Within DFT (r2SCAN), PtPd3Ni4 (I4/mmm, No. 139) is found to have a magnetization M of 0.62 μB/atom.

Within DFT (PBEsol), a (110) slab of ZrTaRu (approximately 11 Å thick, with Rh on the outermost Ru sites) is found to have a mean NN distance of 2.654 Å, a thickness d from the bottommost to the topmost atom of 9.328 Å and a minimum distance d_min from a substitution site to any atom in the rest of the slab of 2.616 Å.

V3Ag2 (I4/mmm, No. 139) was studied in DFT (PBEsol), where its lowest zone-centre optic mode frequency (negative when imaginary) equals 101.2 cm^-1.

NbRh8(001) (I4/mmm, No. 139) (3.8 Å slab) was studied in r2SCAN+rVV10, where its vacuum work function equals 5.02 eV.

A neutral Ru vacancy (next to 6 Ru, 6 Sc and 2 Ti) in Sc5TiRu6 (Cmmm) (36-atom cell) was studied in DFT (r2SCAN), where its mean outward relaxation of the nearest neighbours around the defect equals 0.004 Å and its maximum host-atom displacement equals 0.160 Å.

Within DFT (r2SCAN), neutral antisite Se on the Te sublattice in Cd8S5SeTe2 (Pmm2, No. 25) (32-atom cell, μ_i = μ_i(pure element)) is found to have a formation enthalpy of -0.50 eV.

Within vdW-DF2, Al replacing Co (next to 6 Co and 6 Ni) in Co5Ni3 (I-4m2, No. 119) (1/20 substitution) is found to have a density of states N(E) averaged over approximately E_F ± 0.4 eV of 1.149 states/eV per atom, a spin polarization around the Fermi energy of -54.83 %, a cell spin magnetic moment of 35.67 μB and a largest on-site spin moment of 1.620 μB.

Within DFT (PBEsol), Pd replacing Ni in Ti2NiAu (P4mm, No. 99) (1/8 substitution) is found to have a density of states N(E) averaged over approximately E_F ± 0.4 eV of 0.879 states/eV per atom.

Within r2SCAN+SOC, Ga substituting for Al in NbNi2Al (P63/mmc) (1 in 8) is found to have a substitution energy E_sub of 0.28 eV.

Within PET-OMat-S (machine-learned potential), a neutral Ni self-interstitial in KNiRhCl6 (P312, No. 149) (27-atom cell, μ_i = μ_i(pure element)) is found to have a formation enthalpy of 1.68 eV.

Within DFT (r2SCAN), the (100) surface of Ta2Pd (P4/nmm) (8.2 Å film) is found to have a density of states N(E) averaged over approximately E_F ± 0.2 eV of 0.875 states/eV per atom.

Within BEEF-vdW, SrPtCuAl5(010) (Imm2, No. 44) (10.9 Å slab) is found to have a density of states N(E) averaged over approximately E_F ± 0.2 eV of 0.388 states/eV per atom.

Rb2PtAs2(100) (Cmcm, No. 63) (13.2 Å slab) was studied in DFT (r2SCAN), where its mean NN distance equals 2.830 Å, its extent of the slab's atomic coordinates along the surface normal equals 11.94 Å and its shortest interatomic distance equals 2.435 Å.

CaY2Au2ZnIn3 (Imm2, No. 44) was studied in hybrid DFT (HSE06), where its formation enthalpy equals -0.70 eV per atom.

The (010) surface of CaMg3Zn (P21/m) (8.5 Å film) was studied in DFT (r2SCAN), where its vacuum work function equals 3.36 eV.

A (11-20) slab of BaRhTeO6 (thickness t ≈ 8 Å (ordered-cell indices), S substitution at the outermost O sites) was studied in DFT (r2SCAN), where its density of states N(E) averaged over approximately E_F ± 0.2 eV equals 0.217 states/eV per atom, its spin polarization around the Fermi energy equals 91.92 % and its largest on-site spin moment equals 0.221 μB.

Within r2SCAN+SOC, BaAlGeF(101) (P4/nmm, No. 129) (15.5 Å slab) (remark: doubtful: it includes the strain energy of another functional's geometry) is found to have a surface energy γ of 0.71 J/m².

Within DFT (r2SCAN), Sn replacing Al (12-fold site) in Mn2CoAl3 (P4/mmm, No. 123) (1/12 substitution) is found to have a substitution energy E_sub of 1.14 eV.

La2CoPdGe2N2 (P-4m2, No. 115) was studied in DFT (r2SCAN), where its density of states N(E) averaged over approximately E_F ± 0.4 eV equals 0.354 states/eV per atom and its E_mix (ref. LaPdGeN and LaCoGeN, both P4/nmm) equals 18.38 meV atom⁻¹.

Within hybrid DFT (HSE06), Mg5Au3 (I4/mcm, No. 140) is found to have a density of states N(E) averaged over approximately E_F ± 0.4 eV of 0.222 states/eV per atom.

A neutral vacant Y site in YNi4As2 (P42/mnm, No. 136) (28-atom supercell) was studied in r2SCAN+rVV10, where its density of states N(E) averaged over approximately E_F ± 0.4 eV equals 0.778 states/eV per atom.

Within DFT (PBEsol), UAu2 (P6/mmm, No. 191) (remark: not the ground state) is found to have a density of states N(E) averaged over approximately E_F ± 0.2 eV of 1.695 states/eV per atom, an avg. Fermi velocity v_F of 1.828 10⁵ m/s, a spin polarization around the Fermi energy of 71.46 % and a largest on-site spin moment of 1.871 μB. When it is measured, the ordered moment is 1 μB (for U, 2 K, magnetometry and neutron diffraction).

Within hybrid DFT (HSE06), ZrNiGe(10-10) (P63mc, No. 186) (3.5 Å slab) is found to have a calculated bandgap of 0.00 eV.

Within MACE-MPA-0 (machine-learned potential), Nb2WMo8 (C2/m, No. 12) is found to have a B_0 of 300 GPa.